* Li2RaGeSe4 (I-42m): HISS volume 26.6 Å³/atom
* BaCdSn (P6₃/mmc, #194): mBEEF volume 34.7 Å³/atom
* orthorhombic Ti₃Sn: r2SCAN+SOC volume 17.8 Å³/atom
* Mg₂Zn₄Se₃Te₃ (P3m1, #156): OFR2 volume 26.3 Å³/atom
* PdNi2Ga (P4/mmm), -0.8% biaxial strain in the (110) plane: DFT (r2SCAN) volume 12.2 Å³/atom
* In₂AlAs₂Sb (I4̄m2, #119), P = 1.5 GPa: PET-MAD-S 1.6 (machine-learned potential) volume 27.7 Å³/atom
* strontium hexafluoroplumbate(IV) (SrPbF₆) (R3̄m, #166): PBEsol+U volume 14.5 Å³/atom; vs measured: SrPbF6 (P42/mmc): volume 15.20 Å³/atom (diffraction)
* 1T-zirconium(IV) telluride (P3̄m1, #164), ε_[112̄0] = +3%, uniaxial: DFT (LDA) volume 29.0 Å³/atom
* Al₄PAs₂Sb (R3m, #160), P = 1.5 GPa: PET-OMAD-S (machine-learned potential) volume 23.1 Å³/atom
* Ca₂Ag₃Au (R3̄m, #166): vdW-DF-C09 volume 21.2 Å³/atom
* NaLi₂SbBr₆ (R3̄, #148): r2SCAN+D3(BJ)-ATM volume 27.8 Å³/atom
* HfVAl₆ (P4/mmm, #123): r2SCAN+SOC volume 15.7 Å³/atom
* ZnCu₄S₄Te (I4̄, #82): DFT (PBEsol) volume 18.6 Å³/atom
* Mg₂AuCu (Fm3̄m, #225): DFT (PBEsol) volume 16.2 Å³/atom
* XA-type Fe₂CoSi, biaxially strained by +0.75% in the (001) plane: HISS (remark: doubtful) volume 11.8 Å³/atom
* Ga₄N₃P (P3m1, #156): BEEF-vdW volume 13.9 Å³/atom